Calculated properties

| Compound | Space group | Case | expt. | Functional | Atomic volume [Å³ per atom] |
|---|---|---|---|---|---|
| NbTi3Si4 | Pm | - | - | PBEsol | 14.6 |
| Ni2SiO4 | Fd-3m | - | volume 9.30 Å³/atom (293 K, diffraction) | PET-OMat-S (machine-learned potential) | 9.6 |
| rhombohedral KIO3 | R3m | relaxed from R3m | KIO3 (P1): volume 17.78 Å³/atom (diffraction) | SevenNet-0 (machine-learned potential) | 18.8 |
| Ga3AsP2O12 | C2 | - | - | PBEsol | 13.3 |
| ordered PbS0.5Se0.5 | P4/nmm | (001) in-plane biaxial strain of -0.75% | - | r²SCAN | 27.7 |
| zinc-blende CdTe | F-43m | -1% biaxial strain in the (001) plane | unstrained CdTe (F-43m): volume 34.01 Å³/atom (diffraction) | SevenNet-0 (machine-learned potential) | 36.2 |
| Al4Sb3Bi | Pmm2 | - | - | MACE-MPA-0 (machine-learned potential) | 30.7 |
| Zn8S7Se | Pm | +1.5% uniaxial strain along [010] | - | Stillinger-Weber (force field) | 20.4 |
| aluminum selenide Al2Se3 | P-3m1 | ε_[1-100] = +0.8%, uniaxial | unstrained Al2Se3 (Cc): volume 24.63 Å³/atom (diffraction) | PBE+D3(BJ) | 21.4 |
| MgZnO2 | P3m1 | -1.5% biaxial strain in the (11-20) plane | - | PBE | 12.1 |
| nickel oxide NiO | P42/mmc | ε_[100] = -1%, uniaxial | unstrained NiO (Fm-3m): volume 9.12 Å³/atom (diffraction) | r²SCAN | 9.6 |
| ilmenite-type ZnSnO3 | - | pressure: 4.5 GPa | - | PBEsol | 11.1 |